Task: estimate the PBEsol result for CdZn2Se3 (I-4m2) (remark: without LO-TO splitting).
Answer: highest zone-center phonon frequency 217 cm⁻¹

Q: What does PBEsol+D3(BJ) give for ordered K₂Te₀.₇₅Se₀.₂₅ (Pm3̄m)?
A: The mean electron effective mass is 0.29 electron masses.

Task: estimate the SevenNet-0 (machine-learned potential) result for beta-sodium azide (+2% uniaxial strain along [11-20]).
Answer: volume 15.4 Å³ per atom

Q: What does PET-OMat-S (machine-learned potential) give for antifluorite Li2Te (Fm-3m)?
A: The volume is 23.0 Å³ per atom.
As measured, Li2Te (Fm-3m) has a volume of 22.93 Å³/atom (diffraction).

Task: estimate the PBE result for CdHf₂ (I4/mmm).
Answer: density of states within about 0.2 eV of the Fermi level 0.659 states/eV per atom and mean Fermi velocity 3.626 10⁵ m/s

Task: estimate the PBE result for CrB-type niobium monoboride.
Answer: density of states within about 0.2 eV of the Fermi level 0.234 states/eV per atom and mean Fermi velocity 6.002 10⁵ m/s

Task: estimate the PBEsol result for fluorite-type CoSi2 (Fm-3m) (-1% uniaxial strain along [110]).
Answer: density of states within about 0.2 eV of the Fermi level 0.338 states/eV per atom, mean Fermi velocity 7.518 10⁵ m/s, Drude plasma energy (mean over directions) 6.505 eV, resistivity times mean free path, ρλ (mean over directions) 9.112 10⁻¹⁶ Ω m², energy relative to the unstrained cell 0.816 meV/atom and uniaxial stress, positive in tension -2.024 GPa
As measured, unstrained CoSi2 (Fm-3m) has a plasma energy of 5.8 eV (optical).

Q: What does PBE give for fluorite-type lutetium dihydride (Fm3̄m)?
A: The density of states within about 0.2 eV of the Fermi level is 0.194 states/eV per atom and the mean Fermi velocity is 7.182 10⁵ m/s.